Simulation summary

AcO (space group P-3m1), (01-12) surface
functional: r²SCAN+rVV10
workfunction: 2.6 eV

CaCu₄In₂Zn₅(100) slab (space group P4/mbm)
functional: r²SCAN
workfunction: 3.7 eV

CaO₃Ta(100) slab (space group Pnma)
functional: r²SCAN
workfunction: 3.2 eV

AlCo₂Sc(311) slab (space group Fm-3m)
functional: r²SCAN
workfunction: 3.5 eV

Ge₃₄Sb₅(001) slab (space group P-1)
functional: r²SCAN+rVV10
workfunction: 4.6 eV

PaIrSn (space group F-43m), (100) surface
functional: r²SCAN
workfunction: 3.8 eV

La₃OSc(111) slab (space group Pm-3m)
functional: r²SCAN+rVV10
workfunction: 3.4 eV

Hf₂TaW₃(02-21) slab (space group R-3m)
functional: r²SCAN
workfunction: 3.9 eV

P₃Pa₂Rb(0001) slab (space group P-3m1)
functional: r²SCAN
workfunction: 1.5 eV

Ca₃Nb₄O₁₃Rb(100) slab (space group Pmc2₁)
functional: r²SCAN
workfunction: 1.4 eV

PtHg (space group P4/mmm), (101) surface
functional: r²SCAN
workfunction: 4.9 eV

TiBeC (space group P63/mmc), (11-28) surface
functional: r²SCAN
workfunction: 4.0 eV

Mg₃Si₂Y₄(10-1) slab (space group P2/m)
functional: r²SCAN
workfunction: 3.3 eV

NaPaPd6 (space group P4/mmm), (100) surface
functional: r²SCAN
workfunction: 3.4 eV

OZn(100) slab (space group Cmmm)
functional: r²SCAN
workfunction: 4.7 eV
lab value: OZn (P63mc): work function 4.4 eV ((100) face, 100 K, photoemission)

Mg2Hf2C (space group P-3m1), (0001) surface
functional: r²SCAN
workfunction: 4.1 eV

Fe₅MnSi₄(001) slab (space group C2/m)
functional: r²SCAN
workfunction: 4.2 eV

YZrNi2 (space group Pmn21), (010) surface, no spin
functional: r²SCAN
workfunction: 2.4 eV

AgIn₃Mn₃PdRh₄(001) slab (space group P2₁)
functional: r²SCAN
workfunction: 4.6 eV

half-Heusler GePdZr(100) slab (space group F-43m)
functional: r²SCAN+rVV10
workfunction: 3.8 eV

AlGaGeTi(112) slab (space group P4/nmm)
functional: LDA
workfunction: 4.5 eV

Re3Ni2Ir (space group Pmma), (102) surface, no spin
functional: r²SCAN
workfunction: 5.2 eV

SiY(112) slab (space group I4₁/amd)
functional: r²SCAN+rVV10
workfunction: 3.6 eV

Ti5Si3C (space group P63/mcm), (10-12) surface
functional: r²SCAN
workfunction: 4.0 eV

BeFeIr₂(210) slab (space group Fm-3m)
functional: r²SCAN
workfunction: 4.6 eV

rock-salt CHf(100) slab
functional: r²SCAN
workfunction: 4.2 eV
lab value: work function 3.26 eV (single crystal, (100) face, cold field emission tip, from FN slope and energy distribution, field emission FN plot)

PdPt₂Y(212) slab (space group P4/mmm)
functional: LDA
workfunction: 4.4 eV

Li₅NaNi₆Sn₆(001) slab (space group P2₁/m), no spin
functional: r²SCAN
workfunction: 3.5 eV

Au₂Ba₂Pt(131) slab (space group Cmcm)
functional: r²SCAN
workfunction: 2.7 eV

As₂SnSr(0001) slab (space group R-3m)
functional: r²SCAN+rVV10
workfunction: 4.0 eV

NiSbZr(112) slab (space group Pnma), no spin
functional: r²SCAN
workfunction: 4.2 eV

LaGa6 (space group C2/m), (010) surface
functional: r²SCAN
workfunction: 3.9 eV